Simulation summary

Cu2TiTe3 (space group P21/m, No. 11), lattice parameters set to Cu2ZrTe3 values by HSE06+D3(BJ) -> theoretical Eg^dir 0.644 eV
AlS2 (space group P-1, No. 2), lattice parameters set to GaS2 values by r2SCAN+D3(BJ) -> theoretical Eg^dir 2.027 eV
CdSe (cadmium selenide) (space group R-3m, No. 166), lattice parameters set to CdTe values by HSE06+D3 -> theoretical Eg^dir 1.614 eV, G_VRH 6.07 GPa, Young's modulus (Voigt–Reuss–Hill average) 14.71 GPa, elastic stiffness coefficient c11 50.79 GPa, elastic stiffness coefficient c12 17.33 GPa, elastic stiffness coefficient c13 -2.20 GPa [experiment: unstrained CdSe (P63mc): band gap 1.7 eV (300 K), shear modulus 15.3 GPa, Young's modulus 50 GPa]
C4H4O2 (space group P21, No. 4), under biaxial strain of +3% in the (001) plane, other dimensions fixed by evGW@r2SCAN -> theoretical Eg^dir 8.221 eV
Sr2CuO2I (space group R-3m, No. 166), biaxial ε∥ = -0.8%, (0001) plane by evGW0@r2SCAN -> theoretical Eg^dir 4.120 eV
Zn6S5Se (space group R3m) by HSE -> theoretical Eg^dir 2.770 eV
powellite (calcium molybdate), under +6.75% shear between [110] and [001] by r²SCAN -> theoretical Eg^dir 3.763 eV [experiment: unstrained CaMoO4 (I41/a): band gap 4.76 eV (single crystal, optical absorption edge)]
Cs2NaSbBr6 (space group Fm-3m, No. 225) by HSE -> theoretical Eg^dir 3.421 eV, harmonic average of the effective mass of holes over crystal directions 1.666 m0
Be2CuScTe4 (space group I-42m, No. 121), lattice parameters set to Be2CuGaTe4 values by HSE -> theoretical Eg^dir 2.083 eV, G_VRH 15.22 GPa, Young's modulus (Voigt–Reuss–Hill average) 42.54 GPa, elastic stiffness coefficient c11 85.12 GPa, elastic stiffness coefficient c12 53.18 GPa, elastic stiffness coefficient c13 64.46 GPa
Ag2PdF3Br (space group Amm2, No. 38) by B1WC -> theoretical Eg^dir 2.006 eV
Cs3Cl2Br (space group P-6m2), +1.6% uniaxial strain along [0001], other dimensions held by HSE06@PBE -> theoretical Eg^dir 5.615 eV
C44H34N2S6 (space group P-1, No. 2) by HSE06+D3(BJ) -> theoretical Eg^dir 0.360 eV
C6H3I2NSe3 (space group P-1), +1.5% uniaxial strain along [010] by r2SCAN+D3(BJ)-ATM -> theoretical Eg^dir 0.542 eV
K3RbCl8F4 (space group I4/mmm, No. 139) by CAM-B3LYP -> theoretical Eg^dir 7.438 eV
PtIn2GeO6 (space group R3, No. 146), under uniaxial strain of +1.2% in the [0001] direction by HISS+SOC (remark: doubtful: the cell isn't fully relaxed) -> theoretical Eg^dir 1.248 eV, uniaxial tensile stress (negative in compression) 7.644 GPa
C18H10Se2 (space group P21/c, No. 14) by rVV10 -> theoretical Eg^dir 2.046 eV
Cd2Hg2STe3 (space group P3m1, No. 156), biaxial ε∥ = -1%, (0001) plane by HSE -> theoretical Eg^dir 0.191 eV, total energy per atom referenced to zero strain 1.545 meV per atom, mean in-plane normal stress in the tension-positive convention -0.761 GPa
HfGeO4 (hafnium germanate) (space group I41/a, No. 88), biaxial ε∥ = +2.4%, (110) plane by MN12-L -> theoretical Eg^dir 4.994 eV
LuCuZnAs2 (space group P3m1, No. 156) by HSEsol -> theoretical Eg^dir 1.228 eV
C4H5N3Se5 (space group P-1, No. 2) by HLE16 -> theoretical Eg^dir 1.430 eV
Hf4ZrTiN4O6 (space group Cm), at 6 GPa by GGA-PBEsol -> theoretical Eg^dir 2.470 eV
InSbTe3 (space group Cmc21, No. 36) by rev-vdW-DF2 (remark: doubtful: the gap is so narrow that the bands may be crossed or inverted) -> theoretical Eg^dir 0.522 eV
kesterite CZTSe, under uniaxial strain of -1% in the [100] direction by HSE -> theoretical Eg^dir 0.797 eV [experiment: unstrained Cu2ZnSnSe4 (I-4): band gap 1.0 eV]
MgGa2SnN4 (space group Pmm2) by r²SCAN -> theoretical Eg^dir 0.911 eV
Mo3WO12 (space group Cm, No. 8) by evGW@r2SCAN -> theoretical Eg^dir 3.685 eV
La2ZnPtO6 (space group R-3, No. 148) by HSE -> theoretical Eg^dir 3.512 eV
C16H4F6P2S2 (space group P-1, No. 2) by HSE06+D3 -> theoretical Eg^dir 2.492 eV, harmonic average of the effective mass of holes over crystal directions 2.624 m0
Cs3RbBr4 (space group Im-3m, No. 229) by HSE06@PBE -> theoretical Eg^dir 5.462 eV
montroydite (mercury(II) oxide) (space group Pnma, No. 62), under uniaxial strain of -0.8% in the [010] direction by DD-r2SCANH -> theoretical Eg^dir 2.869 eV, median optical transition energy 7.082 eV
GaB2NAs2 (space group P3m1) by LDA (remark: doubtful: the gap is so narrow that the bands may be crossed or inverted) -> theoretical Eg^dir 0.088 eV
PbZrF6 (lead hexafluorozirconate) (space group Cmme, No. 67) by HSE -> theoretical Eg^dir 6.614 eV, median optical transition energy 10.62 eV
C5H8F4N2O (space group C2/c, No. 15) by r2SCAN+rVV10 -> theoretical Eg^dir 4.865 eV